Computed values

CdSnZnO3 [Pmm2] / DFT (r2SCAN) / theoretical band gap: 0.7 eV
ScInN2 [R-3m], +2% biaxial strain in the (10-10) plane / hybrid DFT (HSE06) / theoretical band gap: 2.7 eV
ordered PbGeS0.5Se3.5 [Cm] / vdW-DF-cx / theoretical band gap: 0.0 eV
Ti2NiZn [P4/mmm], on the lattice of Mn2NiZn / DFT (r2SCAN) / theoretical band gap: 0.0 eV
Ga2Al2P3As [Amm2], +1.8% shear strain between [001] and [010] / DFT (PBEsol) / theoretical band gap: 1.2 eV
InAl3O6 [R-3], on the lattice of GaAl3O6 / r2SCAN0 / theoretical band gap: 7.7 eV
BaHfSn2O7 [Imma], at the lattice parameters of BaHfTi2O7 / DFT (PBEsol) / theoretical band gap: 2.8 eV
LiCuAg6O4 [C2] / LDA+U (remark: doubtful: the cell's symmetry or starting geometry may have kept it from a lower structure) / theoretical band gap: 0.3 eV
HfSSe [Cm] / PBE0 / theoretical band gap: 1.5 eV
cubic SrTiO3 [Pm-3m], +0.5% biaxial strain in the (001) plane / hybrid DFT (HSE06) / theoretical band gap: 3.2 eV [lab value: unstrained SrTiO3 (Pm-3m): band gap 3.2 eV (bulk)]
MgHfSi2O7 [C2], -1.5% strain applied along the [010] axis / DFT (PBE) / theoretical band gap: 5.0 eV
AlCl3, free-standing 2D crystal, strained -2% along both in-plane axes / HSE06@PBE / theoretical band gap: 7.1 eV
B20 RuGe / DFT (PBEsol) (remark: doubtful: the gap is so narrow that the bands may be crossed or inverted) / theoretical band gap: 0.1 eV [lab value: band gap 0.15 eV (B20 cubic, ceramic, electrical resistivity)]
zircon-type ScAsO4 [I41/amd] / hybrid DFT (HSE06) / theoretical band gap: 5.6 eV
ZrS [P4/nmm], ε_biax = +2% in the (100) plane, all other strains zero / DFT (PBE) / theoretical band gap: 0.0 eV [lab value: unstrained ZrS (NaCl type, Fm-3m): band gap 0 eV (a metal, no gap)]
β-Li3PO4, +0.75% (100) biaxial strain / HSE06@PBE / theoretical band gap: 7.6 eV [lab value: unstrained Li3PO4 (Pnma): optical gap 8.37 eV (single crystal, 78 K, optical absorption edge at K = 100 cm-1)]